Within PBEsol+D3, a nanosheet of HgHI (P1) (2 layers) is found to have a theoretical lowest direct band-gap energy E_dir of 1.796 eV. In5NP3As (010) (Cm) (4.0 Å film) was studied in HSE06, where its theoretical lowest direct band-gap energy E_dir equals 2.547 eV. Within HSE06, KVCl6 (110) (F-43m) (6.8 Å film) is found to have a theoretical lowest direct band-gap energy E_dir of 2.084 eV. Within HSE06, Cd3S2Te (11-20) (P3m1) (4.3 Å film) is found to have a theoretical lowest direct band-gap energy E_dir of 2.965 eV. Within HSE06@PBE, SnZnSSe (R3m) is found to have a theoretical lowest direct band-gap energy E_dir of 1.492 eV. Within r2SCAN+D3(BJ), a nanosheet of Hf2TiSnS8 (C2/m) (1 layer) is found to have a theoretical lowest direct band-gap energy E_dir of 0.977 eV. RbNbCl6 (R-3) was studied in N12-SX, where its theoretical lowest direct band-gap energy E_dir equals 3.680 eV. The (010) surface of AgZnInTe3 (Cm) (8.9 Å film) was studied in PBEsol, where its theoretical lowest direct band-gap energy E_dir equals 1.179 eV. Within HISS, LiSnBr3 (11-20) (R3c) (10.8 Å film) is found to have a theoretical lowest direct band-gap energy E_dir of 3.782 eV. Within HLE17, BaIn2Te4 (I422) is found to have a theoretical lowest direct band-gap energy E_dir of 1.522 eV. Within HSE06, Sr2Cu2HfSe5 (C2/m) is found to have a theoretical lowest direct band-gap energy E_dir of 1.051 eV and a harmonic average of the effective mass of holes over crystal directions of 0.434 m_e. Al3P2Sb (100) (Imm2) (12.1 Å film) was studied in PBEsol, where its theoretical lowest direct band-gap energy E_dir equals 1.022 eV. Within LDA, a thin (11-20)-oriented layer of KIrS2 (about 11 Å thick (on the ordered crystal's own axes)) is found to have a theoretical lowest direct band-gap energy E_dir of 0.386 eV. Within HSE06, BaZrPd2Sb2 (11-20) (P-3m1) (4.6 Å film) is found to have a theoretical lowest direct band-gap energy E_dir of 0.997 eV. SnGe2Si2 (110) (C2/m) (8.0 Å film, hydrogen-capped) was studied in HSE06, where its theoretical lowest direct band-gap energy E_dir equals 2.257 eV and its surface energy γ relative to the bulk crystal and gas-phase H2 equals 0.291 J m⁻². Within SG4, SrCu2SiS4 (100) (I-42m) (12.3 Å film) is found to have a theoretical lowest direct band-gap energy E_dir of 1.491 eV. Experimentally, bulk SrCu2SiS4 (P31) has a smallest direct gap of 3.4 eV (powder, diffuse reflectance).